r2SCAN meta-GGA run on BaAg2SnS4 in I222, +0.5% biaxial strain in the (001) plane finished: volume = 25.5 Å³/atom [observed: unstrained BaAg2SnS4 (I222): volume = 24.78 Å³/atom (diffraction)]
r2SCAN meta-GGA run on cubic WNbMo₂ in Fm3̄m (remark: doubtful) finished: density of states at the Fermi level = 0.451 states/eV per atom, mean Fermi velocity = 7.364 10⁵ m/s
PBE0@PBE run on Ge2N2O in Cmc21, +1% biaxial strain in the (001) plane finished: computed smallest direct gap = 4.980 eV
CHGNet 0.3.0 (machine-learned potential) run on CaPd5 in P6/mmm finished: shear modulus (Hill average) = 29.45 GPa, Young's modulus (Hill average) = 80.74 GPa, elastic constant C11 = 138.4 GPa, elastic constant C12 = 80.35 GPa, elastic constant C13 = 84.08 GPa, elastic constant C33 = 170.5 GPa
DFT (PBEsol) run on orthorhombic AgFeF₄ in Cmmm finished: largest spin moment on one atom = 3.965 μB
DFT (PBE) run on monoclinic Ti₂N₂O in Cc finished: hole mass (harmonic mean over directions) = 1.195 m_e
HSE06@PBE run on tetragonal BaCa₂PAs in P4mm finished: computed smallest direct gap = 2.519 eV
DFT (PBEsol) run on Fe2PtPd2Ni3 in Pmm2 finished: density of states within about 0.2 eV of the Fermi level = 0.836 states/eV per atom, spin polarisation near the Fermi level = -59.72 %, largest spin moment on one atom = 3.100 μB
DFT (PBE) run on Y3Si6N11 in P4bm, +2% uniaxial strain along [001] finished: electron effective mass = 0.94 m_e
DFT-LDA run on hexagonal AlN in P6₃/mmc (remark: without LO-TO splitting) finished: highest zone-center phonon = 895 cm-1 [observed: AlN (F-43m): highest zone-centre phonon = 646 cm⁻¹ (film, infrared spectroscopic ellipsometry)]
HSE06@PBE run on monoclinic In₂Au₂O₃S₃ in C2, biaxially strained by +2% in the (100) plane finished: computed band gap = 0.83 eV
rev-vdW-DF2 run on rock salt SnSe in Fm3̄m, biaxially strained by +0.75% in the (001) plane finished: density = 5.918 g/cm³, mean distance to the nearest neighbour = 3.010 Å, shortest distance from Sn to its first shell of neighbours = 3.010 Å, longest distance from Sn to its first shell of neighbours = 3.036 Å, strain normal to the (001) plane = -0.108 % [observed: unstrained SnSe (orthorhombic, Pnma): density = 6.18 g/cm³]
PET-OMAD-S (machine-learned potential) run on tetragonal ZnF₂, biaxially strained by +1.6% in the (001) plane finished: volume = 11.8 Å³/atom [observed: unstrained ZnF2 (P42/mnm): volume = 11.56 Å³/atom (293 K, diffraction)]
r2SCAN+D3(BJ) run on monoclinic Hf₂ZrTiS₂Se₆ in Cm, (100) plane strained biaxially by +1.5%, remaining dimensions unchanged finished: computed band gap = 0.37 eV
DFT (PBEsol) run on Ti2ZrNbGe2Si6 in C222, -0.8% biaxial strain in the (010) plane finished: lattice constant a = 4.859 Å, lattice constant b = 8.726 Å, lattice constant c = 8.359 Å, density = 5.563 g/cm³, mean distance to the nearest neighbour = 2.581 Å, shortest distance from Nb to its first shell of neighbours = 2.602 Å
HSEsol run on rhombohedral MgFeO₃ in R3̄, biaxially strained by +4.5% in the (0001) plane finished: magnetic moment = 0.40 μB/atom
CHGNet 0.3.0 (machine-learned potential) run on monoclinic ordered NiSi₀.₂₅Ge₀.₇₅ in Pm, (010) plane strained biaxially by +2.4%, remaining dimensions unchanged finished: energy relative to the unstrained cell = 10.93 meV/atom, mean in-plane stress, positive in tension = 5.026 GPa
PET-OMAD-S (machine-learned potential) run on tetragonal TiVMnFe in P4mm, 5 GPa finished: volume = 11.7 Å³/atom
WC run on trigonal ordered Hg₀.₅Mg₀.₅S in P3m1 (remark: doubtful: it includes the strain energy of another functional's geometry) finished: formation energy = -0.79 eV/atom
DFT (PBEsol) run on BaSrHf2O6 in Cmmm finished: volume = 13.9 Å³/atom
DFT (PBEsol) run on orthorhombic TaTi₂CoSi₄ in Pmmm finished: formation energy = -0.44 eV/atom
DFT (PBEsol) run on tetragonal KLiMnS₂ in I4̄m2 (remark: not the ground state) finished: magnetic moment = 1.00 μB/atom
DFT (PBE) run on cubic PbRuO₃ in Pm3̄m, 5 GPa finished: volume = 12.3 Å³/atom
HSE06 hybrid DFT run on epsilon-FeSi in P2₁3 finished: computed smallest direct gap = 1.525 eV [observed: smallest direct gap = 0.07 eV (cubic FeSi (B20), single crystal, 7 K, spectroscopic ellipsometry)]
PET-OMAD-S (machine-learned potential) run on trigonal ordered Ge₀.₈₇₅Sn₀.₁₂₅ in P3m1, biaxially strained by +1% in the (0001) plane finished: energy relative to the unstrained cell = 1.941 meV/atom, mean in-plane stress, positive in tension = 1.252 GPa
DFT (PBEsol) run on orthorhombic ordered Cd₀.₅Zn₀.₅Te in Pmm2, biaxially strained by +1% in the (001) plane finished: hole mass (harmonic mean over directions) = 0.151 m_e
SevenNet-0 (machine-learned potential) run on tetragonal Nb₃RuCN₂ in I4mm, 2 GPa finished: volume = 12.0 Å³/atom
DFT (PBEsol) run on monoclinic In₂Al₂S₅O in C2, +1% uniaxial deformation along [100] finished: volume = 17.8 Å³/atom
PBEsol+D3 run on InAlGaN3 in Cm finished: electron effective mass = 0.15 m_e
PBE+U run on Cu3Al3VO8 in R-3m finished: lattice constant a = 5.810 Å, lattice constant c = 15.38 Å
PBE+rVV10L run on rock salt ZrN in Fm3̄m finished: density of states within about 0.2 eV of the Fermi level = 0.335 states/eV per atom, mean Fermi velocity = 10.14 10⁵ m/s
HSE06 hybrid DFT run on tetragonal RbGeBr₂I in P4/mmm finished: computed band gap = 0.79 eV